monoclinic MgCd₅Se₅Te in Cm, no. 8 was studied in DFT (LDA), where its calculated lowest direct bandgap equals 0.448 eV.
Within SCAN, tetragonal SrSnO₂ in P4mm, no. 99 (remark: doubtful) is found to have a directional harmonic mean hole mass ⟨1/m_h*⟩⁻¹ of 0.679 mₑ.
Within DFT (PBE), tetragonal TeSe₂ in P4₃2₁2, no. 96 (biaxial ε_∥ = -1%, (110) plane) is found to have an average volume per atom of 31.7 Å^3/atom.
t-HfO₂ (biaxial ε_∥ = +2%, (001) plane) was studied in DFT (PBE) (remark: doubtful), where its lowest ω_opt(Γ) (< 0 if imaginary) equals -74.96 cm⁻¹.
rhombohedral RhCo in R3̄m, no. 166 was studied in DFT (PBEsol), where its density of electronic states g(E) within roughly 0.4 eV on either side of the Fermi level equals 1.430 states/eV per atom, its degree of spin polarisation around E_F equals -26.40 % and its maximum local spin moment equals 1.898 μ_B.
monoclinic W₄S₃Se₄Te in Cm, no. 8 (-1.6% [010] uniaxial strain) was studied in GFN1-xTB (tight binding), where its directional harmonic mean hole mass ⟨1/m_h*⟩⁻¹ equals 1.290 mₑ, its energy difference ΔE with respect to the unstrained lattice equals 2.965 meV atom⁻¹ and its applied uniaxial stress (σ > 0 for tension) equals -3.351 GPa.
Within MACE-MPA-0 (machine-learned potential), GaAlAsSb in Pmm2 (-1% uniaxial strain along [100]) is found to have an energy difference ΔE with respect to the unstrained lattice of 0.677 meV atom⁻¹ and an applied uniaxial stress (σ > 0 for tension) of -0.817 GPa.
Within PET-MAD-S 1.6+D3(BJ) (machine-learned potential), rhombohedral Bi₄S₃Te₃ in R3m, no. 160 (biaxial ε_∥ = +4.5%, (001) plane) is found to have an energy difference ΔE with respect to the unstrained lattice of 26.00 meV atom⁻¹ and a mean in-plane normal stress in the tension-positive convention of 2.989 GPa.
Within PET-MAD-S 1.6 (machine-learned potential), monoclinic Ge₄WSiO₈ in P2/m, no. 10 is found to have a bulk modulus K of 84 GPa.
monoclinic PbGeSiS₆ in P2, no. 3 was studied in DFT (LDA) (remark: doubtful: it relaxed to a cell whose proportions differ from the given one's by over 8%), where its average volume per atom equals 29.9 Å^3/atom.
6H-SiC in P63mc (+1% uniaxial strain along [11-20], other dimensions held) was studied in WC, where its directional harmonic mean hole mass ⟨1/m_h*⟩⁻¹ equals 0.629 mₑ. Experiment gives unstrained SiC (6H, P63mc) a hole mass of 1 m_e (single overall value).
Within DFT (PBE), Ni8PI in P-4 is found to have a density of 8.246 g/cm^3, a mean distance to the closest neighbouring atom of 2.223 Å, an a of 4.819 Å, a lattice parameter c of 5.439 Å and an average Ni-site bond length (first coordination sphere) of 2.196 Å.
Within optB86b-vdW, TaN in P-62m is found to have an average volume per atom of 11.4 Å^3/atom. In experiments on it, the volume is 11.34 Å³/atom (diffraction).
Within DFT (r2SCAN), Ti3CrN4 in C2/m is found to have a net magnetic moment μ of 0.17 μB per atom.
monoclinic Ba₃VP₃ in P2₁/c, no. 14 was studied in DFT (PBE), where its maximum local spin moment equals 0.250 μ_B.
monoclinic Pt₂Pd₂GeSi₃ in Pm, no. 6 (-3% [001] uniaxial strain) was studied in PET-MAD-S 1.6 (machine-learned potential), where its average volume per atom equals 15.1 Å^3/atom.
Tb2Co15Ga2C3 in R-3m was studied in DFT (PBE), where its average volume per atom equals 11.9 Å^3/atom.
Within DFT (PBEsol), tetragonal Na₂Au in I4/mcm, no. 140 is found to have a density of electronic states g(E) within roughly 0.2 eV on either side of the Fermi level of 0.306 states/eV per atom.
Within GFN1-xTB (tight binding), hexagonal W₂MoReS₈ in P6̄m2, no. 187 (+3% shear, axes [11̄00] and [0001]) (remark: doubtful: it relaxed to a cell whose proportions differ from the given one's by over 8%) is found to have a density of electronic states g(E) within roughly 0.4 eV on either side of the Fermi level of 0.207 states/eV per atom, an energy difference ΔE with respect to the unstrained lattice of 0.401 meV atom⁻¹ and a shear component of the stress tensor of 0.237 GPa.
Al3B5P8 in P3m1 was studied in PBE+D3(BJ), where its average volume per atom equals 15.4 Å^3/atom.
hexagonal GaN in P6₃/mmc, no. 194 was studied in PBE+D3(BJ)-ATM, where its average volume per atom equals 11.4 Å^3/atom. When GaN (P63mc) is measured, the volume is 11.52 Å³/atom (diffraction).
hexagonal SiGe in P6̄m2, no. 187 (+1% [112̄0] uniaxial strain) was studied in Tersoff (force field), where its energy difference ΔE with respect to the unstrained lattice equals 0.964 meV atom⁻¹ and its applied uniaxial stress (σ > 0 for tension) equals 1.455 GPa.
Within PW91, monoclinic Y₂TaNbO₈ in C2, no. 5 is found to have an average volume per atom of 12.5 Å^3/atom.
orthorhombic Ir₂Se₃ in Pbcn, no. 60 (biaxial ε_∥ = -1.5%, (001) plane) was studied in PBE0@PBE, where its calculated lowest direct bandgap equals 1.720 eV.